Crystal	Symmetry	Case	experiment	Method	Remark	Result
3R-copper indium oxide	-	-	volume = 13.60 Å³/atom (diffraction)	DFT (PBE)	-	volume 14 Å³/atom
ordered Ge₀.₈₇₅Sn₀.₁₂₅	Cm, No. 8	-	-	DFT (PBEsol)	-	elastic Debye temperature 314.4 K
HfNb₂CN₂	P3m1, No. 156	-	-	PET-OMAD-S (machine-learned potential)	-	bulk modulus 265 GPa
selenium	Pmma, No. 51	-	Se (phase not stated): density = 4.79 g/cm³ (given as specific gravity)	DFT (PBEsol)	-	density 5.946 g/cm³; mean distance to the nearest neighbour 2.652 Å; lattice constant a 7.888 Å; lattice constant b 2.769 Å; lattice constant c 4.039 Å; mean distance from the Se site to its 6 nearest neighbours 2.808 Å
WMo	Cmmm	-	-	PET-OMat-S (machine-learned potential)	without LO-TO splitting	top optical phonon 240 cm-1
SnCd₂Te₃	I4/mmm, No. 139	lattice parameters set to SnGe₂Te₃ values	-	PBE+rVV10L	-	density of states within about 0.2 eV of the Fermi level 0.278 states/eV per atom
Y₂MoN₂O₂	P6̄m2, No. 187	-	-	DFT (PBEsol)	-	energy of formation -1.9 eV/atom
Hf₃ScTi₄Si₈	Pm, No. 6	-	-	WC	doubtful: the average over energy may be far from the value at the Fermi level itself, and can even change the other way	density of states within about 0.4 eV of the Fermi level 0.397 states/eV per atom
simple cubic antimony	-	-	Sb (trigonal, R-3m): bulk modulus = 40.4 GPa (single crystal, 295 K, Reuss value from single-crystal elastic constants)	DFT (PBEsol)	-	bulk modulus 64 GPa
TiVO₄	P2₁/m, No. 11	uniaxial [010] strain of -2%	-	DFT (PBEsol)	-	volume 16 Å³/atom
GeSi₂	P3m1, No. 156	under uniaxial strain of -3% in the [0001] direction, other dimensions fixed	-	PET-OMat-S (machine-learned potential)	-	energy relative to the unstrained cell 10.34 meV/atom; uniaxial stress, positive in tension -5.267 GPa
SrScCuS₃	Cmcm, No. 63	-	band gap = 2.24 eV (powder, diffuse reflectance)	DFT-LDA	-	theoretical band gap 0.8 eV
Au₂Ag₂In	P3m1, No. 156	-	-	PET-OMat-S (machine-learned potential)	-	lowest optical phonon at the zone centre (negative if imaginary) 19.38 cm⁻¹
NiAs-type NbS	P63/mmc	+3% biaxial strain in the (0001) plane	-	DFT (PBEsol)	-	lowest optical phonon at the zone centre (negative if imaginary) 153.9 cm⁻¹
rutile tin dioxide	-	+3% (001) biaxial strain, out-of-plane dimension fixed	-	DFT-LDA	-	mean distance to the nearest neighbour 2.079 Å; shortest distance from O to its first shell of neighbours 2.079 Å; longest distance from O to its first shell of neighbours 2.117 Å
YAgSeTe	R3m, No. 160	-	-	PBE+D3(BJ)	-	volume 26 Å³/atom
ordered Sn₀.₅Ge₀.₂₅Si₀.₂₅O₂	I4̄, No. 82	biaxially strained by +1.5% in the (100) plane	-	DFT (PBEsol)	-	lattice constant c 10.86 Å; density 6.297 g/cm³; mean distance to the nearest neighbour 1.789 Å; shortest distance from Sn to its first shell of neighbours 2.063 Å; longest distance from Sn to its first shell of neighbours 2.300 Å; strain normal to the (100) plane -1.413 %
Pd₅InAs	P4/mmm, No. 123	biaxially strained by +1.5% in the (001) plane	unstrained Pd5InAs (P4/mmm): a = 3.987, c = 6.985 Å (powder XRD)	DFT (PBEsol)	-	lattice constant a 4.050 Å; lattice constant c 6.863 Å; density 10.65 g/cm³; mean distance to the nearest neighbour 2.591 Å; shortest distance from Pd to its first shell of neighbours 2.499 Å; longest distance from Pd to its first shell of neighbours 2.864 Å
ScCoP	Pnma, No. 62	-	-	DFT (PBE)	-	volume 14 Å³/atom
Ti₃V₃C₂N₄	C2/m, No. 12	-	-	GFN1-xTB (tight binding)	-	lowest optical phonon at the zone centre (negative if imaginary) 117.1 cm⁻¹
ordered Cd₀.₅Zn₀.₅O	P3m1, No. 156	biaxially strained by -1% in the (0001) plane	-	DFT (PBEsol)	-	lattice constant a 3.346 Å; lattice constant c 5.691 Å; density 6.314 g/cm³; mean distance to the nearest neighbour 2.013 Å; shortest distance from Zn to its first shell of neighbours 1.935 Å; longest distance from Zn to its first shell of neighbours 2.023 Å
Hf2NbVN4	C2/m	+0.8% uniaxial strain along [010]	-	DFT (PBEsol)	-	volume 11 Å³/atom
Y10Ge3Si3	P-62m	-	-	MACE-MPA-0 (machine-learned potential)	-	volume 25 Å³/atom
AgBSe₂	Cm, No. 8	external pressure of 5 GPa	-	PBE+D3	-	density of states within about 0.2 eV of the Fermi level 0.353 states/eV per atom; mean Fermi velocity 4.040 10⁵ m/s
α-lanthanum dicarbide	-	under uniaxial strain of +1.6% in the [001] direction, other dimensions fixed	-	WC	without LO-TO splitting	top optical phonon 1616 cm-1
GeSb₄Se₄	P3̄m1, No. 164	-	-	DFT-LDA	-	volume 26 Å³/atom
ordered ZnS₀.₅Se₀.₅	P3m1, No. 156	-	-	DFT (PBE)	-	static permittivity 10
CdZnCl4	-	sheet, +3% biaxial strain in its plane	-	DFT (PBE)	-	energy relative to the unstrained cell 8.183 meV/atom; mean in-plane stress, positive in tension 1.187 N/m
HfSi₂GeO₈	P1̄, No. 2	-	-	DFT (PBEsol)	-	energy of formation -2.7 eV/atom
cadmium iodide	-	two-dimensional structure	-	GLLB-SC	-	hole mass (harmonic mean over directions) 0.708 m_e
ordered Ge₀.₇Si₀.₃	R3m, No. 160	biaxially strained by +0.5% in the (112̄0) plane	-	GFN1-xTB (tight binding)	-	volume 24 Å³/atom
rock-salt magnesium sulfide	-	biaxially strained by +3% in the (001) plane	-	BLYP+D3	-	theoretical band gap 2.4 eV